Simulation summary

LDA gives the (110) surface of VFeSb in F-43m (8.2 Å film) a largest on-site spin moment of 0.390 μ_B.
PBE predicts that KRb₂Ti₃P₃Br₆ in #189 (remark: doubtful: it includes the strain energy of another functional's geometry) has an energy of mixing ΔE$_{mix}$ (reference states: RbTiPBr$_2$ and KTiPBr$_2$, both in space group P$\bar{6}$m2) of 0.644 meV atom⁻¹.
PBE+D3 gives a (1 0 0)-oriented surface of Mg$_5$Zn$_2$O$_7$ in No. 12 (9.4-Å-thick slab) an IP of 4.6 eV.
PBEsol gives TaNb$_2$C$_3$ in No. 164 a density of states within about 0.4 eV of the Fermi energy of 0.338 states/eV per atom.
PBE gives dhcp copper an average volume per atom of 12 Å³/atom. Experiment gives Cu (Fm-3m) a volume of 11.60 Å³/atom (diffraction).
r2SCAN predicts that MgSiO3 in R3c has a lattice parameter a of 4.825 angstrom, a c lattice constant of 12.43 angstrom, a calculated density of 3.991 g/cm3, a mean NN distance of 1.804 angstrom and a minimum distance between any two atoms of 1.756 angstrom. As measured, MgSiO3 (enstatite, orthorhombic, Pbca) has a density of 3.2 g/cm³.
LDA gives the (010) surface of CaPtGa in Pnma (8.8 Å film) a work function of 3.8 eV.
PET-OMat-S (machine-learned potential) gives a neutral Si vacancy defect (VSi) (next to 4 Ni) in CoNi$_3$Si$_8$ in No. 47 (24-atom simulation cell, with respect to the elemental phases) an E$_{form}$ of 1.3 eV.
vdW-DF2 predicts that Ba-site K (KBa) in double perovskite Ba$_2$CaIrO$_6$ (1/6 substitution) (remark: doubtful: it includes the strain energy of another functional's geometry) has a substitution energy E$_{sub}$ of 3.4 eV.
LDA gives a sheet of PdPtSTe in R3m (1 layer) a density of states within about 0.2 eV of the Fermi energy of 0.628 states/eV per atom.
PBEsol predicts that Pb substituting for In in InBP2 in R3m (1 in 7) has a density of states within about 0.4 eV of the Fermi energy of 0.212 states/eV per atom.
PBE gives a (010)-oriented slab of WRe (parent-cubic {110} orientation, thickness of about 9 Å, with replacement of the outermost rhenium by ruthenium) a density of states within about 0.2 eV of the Fermi energy of 1.304 states/eV per atom.
PBEsol gives MgZnV2F10 in C2 an average volume per atom of 12 Å³/atom.
vdW-DF predicts that Si substituting for C (site 1 of 2) in HfMoC in P31m (1 in 9) (remark: doubtful: it includes the strain energy of another functional's geometry) has a substitution energy E$_{sub}$ of 2.6 eV.
LDA gives Co-site Cr (CrCo) in FeCoC$_2$O$_6$ in No. 148 (1/4 substitution) a substitution energy E$_{sub}$ of -1.6 eV.
PBE+D3(BJ) predicts that a neutral N vacancy defect (VN) (site 1 of 3) in Ga$_5$AlN$_6$ in No. 157 (cell size N$_{atoms}$ = 36) (remark: doubtful: the moment doesn't fit the electron count, so bands are partly filled on this k-mesh) has a total spin moment m$_s$ of the cell of 0.555 μ_B and a largest on-site spin moment of 0.045 μ_B.
MACE-MPA-0 (machine-learned potential) gives GeSb$_2$SeTe$_3$ in No. 160 (remark: doubtful: it includes the strain energy of another functional's geometry) a ΔH$_f$ of -0.2 eV atom⁻¹.
AM05 gives a neutral Al vacancy (6-fold site) in Al3S4 in Fd-3m (56-atom cell) a density of states within about 0.4 eV of the Fermi energy of 0.168 states/eV per atom.
PBEsol gives ordered PbTe$_{0.75}$Se$_{0.25}$ in No. 221 a calculated density of 8.313 g/cm3, a mean NN distance of 3.182 angstrom, a lattice parameter a of 6.364 angstrom, a mean nearest-neighbour (NN) distance of selenium for a coordination number of 6 of 3.182 angstrom and a mean nearest-neighbour (NN) distance of tellurium for a coordination number of 6 of 3.182 angstrom.
PBEsol gives the (112̄0) facet of AgLi₃PCl in R3m, no. 160 (3.5 Å thick) an IP of 3.4 eV.
r2SCAN predicts that Li-site Au (AuLi) in LiSb in No. 123 (1/16 substitution) (remark: doubtful) has a substitution energy E$_{sub}$ of 1.7 eV.
LDA predicts that a neutral Te vacancy defect (VTe) in a sheet of copper monotelluride (cell size N$_{atoms}$ = 32) has a density of states within about 0.4 eV of the Fermi energy of 0.390 states/eV per atom.
r2SCAN predicts that a sheet of In2TeS (remark: doubtful) has an IP of 6.0 eV.
PET-MAD-S 1.6 (machine-learned potential) gives ordered Zr$_{0.5}$Ti$_{0.5}$Si in No. 31 (remark: without LO-TO splitting) an ω$_{max}$(Γ) of 418 1/cm.